First-principles data

K2RuCl3Br3 [R3m], +3% biaxial strain in the (0001) plane / revPBE / calculated band gap 0.00 eV
LaBiFe2O6 [R3], +1% biaxial strain in the (0001) plane / PBE / unit-cell parameter a 5.674 Å / lattice parameter c 13.68 Å / volumetric mass density 7.258 g/cm^3 / average nearest-neighbor distance 2.055 Å / shortest Fe nearest-neighbour distance 1.946 Å / longest Fe bond length in the first coordination shell 2.168 Å
IrCo5 [C2/m], +0.5% uniaxial strain along [100] / PBEsol / magnetic moment 1.34 μB/atom
MnFePt2Ni4 [Pmm2] / PBE / E_form -0.20 eV atom⁻¹
body-centered cubic strontium / MACE-MPA-0 (machine-learned potential) / isotropic shear modulus μ (Hill approximation) 4.11 GPa / VRH Young's modulus 11.06 GPa / second-order elastic constant C11 12.24 GPa / second-order elastic constant C12 11.78 GPa / second-order elastic constant C44 12.62 GPa / Poisson's ratio (Voigt–Reuss–Hill average) 0.346; vs observed: Sr (fcc, Fm-3m): Young's modulus = 15.7 GPa (300 K, annealed), Poisson's ratio = 0.28 (polycrystal); Sr (α (A1), Fm-3m): shear modulus = 6.03 GPa (298 K)
PbTi2HfO6 [P4/mmm] / PBEsol / atomic volume 11.5 Å3/atom
CuCo2 [P-6m2] / r2SCAN (remark: doubtful: it includes the strain energy of another functional's geometry) / E_form 0.08 eV atom⁻¹
manganese monosulfide [Fm-3m] / PBE (remark: not the ground state; doubtful) / magnetic moment 2.12 μB/atom
Au5PdSn2 [Pmm2] / PBE / volumetric mass density 14.44 g/cm^3 / average nearest-neighbor distance 2.920 Å / unit-cell parameter a 4.763 Å / b 6.076 Å / lattice parameter c 5.278 Å / ⟨d⟩ from the Au site to its 12 NNs 3.005 Å
ScInO3 [R3c], -4.5% biaxial strain in the (0001) plane / LDA / min. optical phonon freq. at Γ (imag. as negative) 146.4 cm-1
CdSSe4 [Pmn21], -1.6% uniaxial strain along [100] / r2SCAN+D3(BJ) / longest Se bond length in the first coordination shell 2.910 Å / mean transverse strain ε_trans 0.452 %
anhydrous sodium sulfate-V / r2SCAN / min. optical phonon freq. at Γ (imag. as negative) 83.60 cm-1
KRbAu2O4 [Amm2], -2% biaxial strain in the (001) plane / PBEsol / total energy per atom referenced to zero strain 5.123 meV atom⁻¹ / average in-plane stress (σxx + σyy)/2 (tensile > 0) -1.805 GPa
zinc blende boron antimonide / AM05 / calculated band gap 0.75 eV
Cu [Fm-3m] / PBEsol / bulk elastic modulus 166 GPa; vs observed: bulk modulus = 137.1 GPa (300 K, ultrasonic pulse-echo)
RuIr2Co2 [I4/mmm] / MACE-MPA-0 (machine-learned potential) / bulk elastic modulus 294 GPa
InBeAs [P63/mmc] / PBEsol (remark: doubtful) / min. optical phonon freq. at Γ (imag. as negative) 31.89 cm-1
TiWRu3Ni3 [Pmm2] / PBEsol / calculated band gap 0.00 eV
trilithium antimonide [Fm-3m] / GLLB-SC / electron band mass 0.36 m_0
LiPt2Sn [P63/mmc], +0.75% biaxial strain in the (0001) plane / MACE-MPA-0 (machine-learned potential) / atomic volume 18.3 Å3/atom
Ti2AlC MAX phase [P63/mmc], at 6 GPa / PBE / D(E) averaged from about 0.2 eV below to about 0.2 eV above EF 0.345 states/eV per atom
In4GaN2As3 [R3m] / vdW-DF-C09 / atomic volume 22.2 Å3/atom
Sn2AsPCl2, 2D sheet / r2SCAN (remark: doubtful) / electron affinity 4.14 eV
Dy5Fe2Rh12C10 [Fmmm] / PBE / unit-cell parameter a 5.304 Å / b 9.080 Å / lattice parameter c 30.70 Å
BaAg2Se2 [I4/mmm] / PBE / unit-cell parameter a 4.244 Å / lattice parameter c 14.16 Å / volumetric mass density 6.656 g/cm^3 / average nearest-neighbor distance 2.927 Å / shortest Se nearest-neighbour distance 2.794 Å / longest Se bond length in the first coordination shell 2.794 Å
GaAl3O6 [R3] / PBEsol / electron band mass 0.38 m_0
La5Pb3Br [P63/mcm] / PET-OMat-S (machine-learned potential) / atomic volume 32.6 Å3/atom
Lu3ZrSe4 [Pm-3m], on the lattice of Lu3ZrS4 / PBEsol (remark: doubtful) / D(E) averaged from about 0.2 eV below to about 0.2 eV above EF 0.505 states/eV per atom
Ba2LaTaO6 [R-3], +3% biaxial strain in the (0001) plane / PW91 / electron band mass 0.76 m_0
FePtNi6 [P4/mmm], +1% uniaxial strain along [110] / PBE / magnetic moment 0.86 μB/atom
Fe2Pt3Ni3 [Cmmm], +3% uniaxial strain along [010] / EAM (force field) / atomic volume 12.2 Å3/atom
AlBN2 [Pmmn] / rev-vdW-DF2 / E_form -0.99 eV atom⁻¹